DFT results

Task: estimate the PBE+D3(BJ) result for ordered GaSe0.5S0.5 (space group Cm).
Answer: effective mass of electrons 0.16 m_0

Q: What does LDA give for Ag3Li2Cd (space group P-3m1)?
A: The V/N is 15.4 Å^3/atom.

Q: What does LDA give for pyrochroite H2MnO2 (remark: not the ground state)?
A: The calculated band-gap energy is 0.24 eV.

Q: What does GGA-PBE give for C substituting for N (site 1 of 4) in Ge2SiN4 (space group P21/m) (1 in 16)?
A: The length of lattice vector a is 8.001 Å, the unit-cell parameter b is 3.039 Å, the lattice parameter c is 8.025 Å, the average bond length at the dopant site (3 nearest neighbors) is 1.879 Å and the relative change in volume per atom is 1.304 %.

In the lab, bulk Ba2YNbO6 (Fm-3m) shows a band gap of 3.8 eV (powder, diffuse reflectance).
Task: estimate the WC result for the (110) surface of Ba2YNbO6 (space group Fm-3m) (5.9 Å film).
Answer: calculated smallest valence-to-conduction band gap at the same k-point 2.792 eV

Q: What does r²SCAN give for HgP4 (space group P21/c)?
A: The length of lattice vector a is 5.504 Å, the unit-cell parameter b is 5.259 Å and the lattice parameter c is 7.834 Å.

Task: estimate the PET-OMat-S (machine-learned potential) result for TiRuO4(010) (space group Cmmm) (9.9 Å film).
Answer: surface energy per unit area 0.57 J m⁻²

Q: What does GGA-PBEsol give for a (010) film of CoTe2 (about 9 Å thick, with Se for the outermost Te)?
A: The average nearest-neighbour interatomic distance is 2.431 Å, the thickness d from the bottommost to the topmost atom is 7.586 Å and the distance from a substituent to the closest unsubstituted atom of the slab is 2.349 Å.

In the lab, undoped MgSiAs2 (I-42d) shows a band gap of 1.83 eV.
Task: estimate the rVV10 result for a substitutional tin impurity at the silicon site in chalcopyrite MgSiAs2 (1 in 8).
Answer: calculated largest spacing between adjacent energy levels near the Fermi level 1.229 eV and calculated E_gap (HOMO-LUMO) 1.229 eV

Task: estimate the GGA-PBEsol result for a substitutional mercury impurity at the gallium site in K2NaGaAs2 (space group C2/c) (1 in 4).
Answer: calculated E_gap (HOMO-LUMO) 0.000 eV

Q: What does PBE0@PBE give for zincblende SnC(110) (space group F-43m) (8.9 Å film, hydrogen-capped)?
A: The electron affinity is 2.13 eV.

Task: estimate the r2SCAN+rVV10 result for PbZnO2 (space group P4mm) (remark: doubtful).
Answer: directionally averaged hole effective mass (harmonic mean) 0.839 m_0